DFT results

Task: estimate the MACE-MPA-0 (machine-learned potential) result for rhombohedral MnFeCo3Ni3 (R-3m, No. 166).
Answer: bulk modulus 186 GPa

Q: What does MACE-MPA-0 (machine-learned potential) give for rhombohedral MnCo3PbGe3 (R3, No. 146)?
A: The bulk modulus is 101 GPa.

Q: What does MS2 give for rock-salt GaN?
A: The bulk modulus is 246 GPa.
As measured, it has a bulk modulus of 208 GPa (NaCl type, high-pressure phase, equation-of-state fit, high-pressure X-ray diffraction).

Q: What does EAM (force field) give for orthorhombic Fe7Ni (Cmmm, No. 65)?
A: The bulk modulus is 165 GPa.

Task: estimate the EAM (force field) result for cubic MgPb3 (Pm-3m, No. 221).
Answer: bulk modulus 47 GPa

Q: What does DFT (PBE) give for alpha-Sn (Fd-3m)?
A: The bulk modulus is 36 GPa.
In experiments on Sn (Fd-3m), the bulk modulus is 42.6 GPa (α (diamond cubic)).

Q: What does DFT (PBEsol) give for B1 KH?
A: The bulk modulus is 15 GPa.
Measurements on KH (Fm-3m) find a bulk modulus of 15.6 GPa (powder, high-pressure X-ray diffraction).

Q: What does DFT-LDA give for TiGe (Fm-3m) (on the lattice of ZrGe)?
A: The bulk modulus is 60 GPa.